HSE06 hybrid DFT run on TaNbC2 (P-1, #2), H_i^0, simulation box of 32 atoms finished: electronic density of states near the Fermi level (within about 0.4 eV) = 0.260 states/eV per atom
DFT (PBEsol) run on Y4CuZn2Ga (R-3m), (11-20) surface, 12.4 Å film finished: electronic density of states near the Fermi level (within about 0.2 eV) = 0.902 states/eV per atom
mBJ run on Zn2PN3 (Cm, #8), Te_Zn, 1-in-12 replacement finished: computed maximum gap around the Fermi energy = 2.210 eV, computed gap between the highest occupied and lowest unoccupied levels = 2.210 eV; vs measured: undoped Zn2PN3 (Cmc21): band gap = 3.8 eV (powder, 295 K, diffuse reflectance)
PBEsol+D3 run on Hg3S2F2 (I213), O substituting for F, 6.25% O finished: net spin magnetization integrated over the cell = 1 μB, largest atomic spin magnetic moment = 0.484 μB